DFT results

formula; space group; experiment; theory; volume [Å³/atom]
Cs2KUBr6; Fm-3m; -; r2SCAN+U; 43.3
yttrium magnesium tin nitride (Y2MgSnN); P4/mmm, No. 123; -; r2SCAN; 20.3
CaSnSe2F; P4/nmm; -; r2SCAN+rVV10; 22.2
lithium lead plutonium bromide (Li2PbPuBr8); P-1, No. 2; -; r2SCAN+rVV10; 31.1
Mg-Zr-Zn compound MgZrZn3; Cmcm, No. 63; -; r2SCAN; 17.3
La-Ni-Ga compound La3Ni4Ga4; I-43m, No. 217; -; r2SCAN; 18.9
thallium rhenium fluoride (TlReF6); R-3m, No. 166; -; r2SCAN; 17.0
La-Co-Ga-Al compound La2Co4GaAl; P-3m1, No. 164; -; r2SCAN; 19.6
Ti5Ta2Rh; Fmm2; -; r2SCAN; 16.6
Sc-Zr-Zn compound ScZr3Zn8; R3m, No. 160; -; r2SCAN; 16.6
Sm-Pt-Sn compound SmPtSn; P-62m, No. 189; -; r2SCAN; 22.4
Cr-Re-Al compound CrReAl; I4mm, No. 107; -; r2SCAN; 13.3
Mn3Sb(PO4)4; Cm; -; r2SCAN+U; 12.2
Li2Cr3P4O14; P-1, No. 2; -; r2SCAN+U; 11.4
magnesium iron chromium oxide (MgFe2Cr3O8); Cm, No. 8; -; r2SCAN+U; 10.6
potassium terbium thulium telluride (K2TbTmTe4); P2/m, No. 10; -; r2SCAN+rVV10; 34.5
LiRu2P4O14; P-1, No. 2; -; r2SCAN; 12.0
HfRh5Si; P4/mmm; -; r2SCAN; 14.8
ZrS2; R-3m; -; r2SCAN+rVV10; 23.1
chromium palladium arsenide (CrPd14As); Amm2, No. 38; -; r2SCAN; 14.9
C3H10Cd2N2Se2; Cmc21; volume 12.65 Å³/atom (diffraction); r2SCAN+rVV10; 12.5
La4Fe3Al16; P4/mmm; -; r2SCAN; 19.5
ytterbium technetium rhodium silicide (YbTcRhSi2); I-4m2, No. 119; -; r2SCAN; 16.8
Sc-Pd compound Sc3Pd7; C2/m, No. 12; -; r2SCAN; 16.1